Task: estimate the DFT-PBEsol result for MnPd2 in Pnma (uniaxially strained by +0.5% along [001]).
Answer: V/N 14 A^3/atom

Q: What does RPBE give for ScSi2NbO8 in I-4m2 (remark: doubtful: it includes the strain energy of another functional's geometry)?
A: The ΔHf is -2.6 eV/atom.

Task: estimate the rVV10 result for SnGeSb4S8 in R-3m.
Answer: ΔHf -0.4 eV/atom

Q: What does PET-OMat-S (machine-learned potential) give for Ti5Ge3 in P63/mcm?
A: The ΔHf is -0.7 eV/atom.
As measured, it has a formation enthalpy of -558.4 kJ/mol (powder, 298 K, Knudsen effusion mass spectrometry).